First-principles data

- rocksalt calcium sulphide (No. 225), -0.8% (111) biaxial strain: PBE0@PBE computed direct band gap 5.058 eV [observed: unstrained CaS (Fm-3m): smallest direct gap 5.3 eV]
- wurtzite carborundum, P = 2 GPa: HSE06+D3(BJ) computed direct band gap 5.104 eV [observed: SiC (3C, F-43m) at ambient pressure: smallest direct gap 6.0 eV (298 K)]
- defect chalcopyrite Al2HgS4: HSE06@PBE computed direct band gap 3.287 eV
- tetragonal GaInN2 (No. 115), +2% (110) biaxial strain: HSE06@PBE computed direct band gap 1.144 eV [observed: In0.5Ga0.5N (alloy, wurtzite, P63mc): band gap 1.75 eV (film, 295 K, optical absorption)]